DFT results

DFT-r2SCAN run on Mg3WO6 (P21/c), Mo substituting for W, 1 in 4 finished: a = 5.092 Å, b-axis length = 5.300 Å, lattice parameter c = 9.088 Å, average distance from the dopant site to its 6 nearest neighbors = 1.917 Å, change in cell volume per atom = -0.162 %
DFT-r2SCAN run on cubic LiCu2Si (Fm-3m) finished: a = 5.702 Å, D_calc = 5.809 g/cm³, mean nearest-neighbour (NN) spacing = 2.469 Å, shortest interatomic distance = 2.469 Å [lab value: a = 5.776 Å (diffraction)]
DFT-r2SCAN run on cubic Co7Al (Fm-3m) finished: a = 7.084 Å
DFT-PBEsol run on orthorhombic W4CoCuAl10 (Pmmm), Ge_{Al} center (next to 6 Al, 1 Co, 1 Cu and 4 W), Ge doping level: 10% finished: a = 3.726 Å, b-axis length = 7.534 Å, lattice parameter c = 8.171 Å, average distance from the dopant site to its 12 nearest neighbors = 2.756 Å, change in cell volume per atom = -0.140 %
DFT-r2SCAN run on monoclinic Cs4AuHCl2 (P2/m) finished: a = 8.553 Å, b-axis length = 4.919 Å, lattice parameter c = 8.562 Å
DFT-r2SCAN run on CaMg14Hf (P-6m2) finished: a = 6.496 Å, lattice parameter c = 10.28 Å
DFT-r2SCAN run on tetragonal La4YCu5 (P4/mmm), K_{La} center (14-fold site), K doping level: 25% finished: a = 3.645 Å, lattice parameter c = 18.66 Å, average distance from the dopant site to its 14 nearest neighbors = 3.679 Å, change in cell volume per atom = 5.586 %
DFT-HSE06 run on monoclinic SrYF5 (C2/c), Ti_{Y} center, substituted fraction x = 1/4 finished: a = 4.261 Å, b-axis length = 15.57 Å, lattice parameter c = 5.634 Å, average distance from the dopant site to its 8 nearest neighbors = 2.119 Å, change in cell volume per atom = -3.300 %